compound, space group, system, method, calculated electronic band gap [eV], measured
nickel hexathiohypodiphosphate, #12, +4.5% shear strain between [100] and [010], PBE+D3(BJ), 0.43, "unstrained NiPS3 (monoclinic layered, C2/m): band gap 1.8 eV (single crystal, spectroscopic ellipsometry)"
ordered PbS₀.₅Se₀.₅, #2, C2/m order, PBEsol0, 1.22, "PbS0.5Se0.5 (alloy, Fm-3m): band gap 0.33 eV (300 K)"
Zr₂N₂O, #1, -1.5% uniaxial strain along [001], DFT-PBE, 1.92, -
diamond (carbon), -, -, PBE0, 6.26, band gap 5.47 eV (diamond)
Ge₂SbScSe₅, -, "2D sheet, -1% biaxial strain in its plane", DFT-HSE06, 0.96, -
In2YAl3N6, Cm, "+1% biaxial strain in the (001) plane, other dimensions held", DFT-PBE, 1.51, -
Pb₃ZrTi₂O₉, #25, -, HSEsol, 3.31, -
rh-diindium trioxide, -, -, HSE06@PBE, 2.71, optical gap 3.7 eV (corundum (α))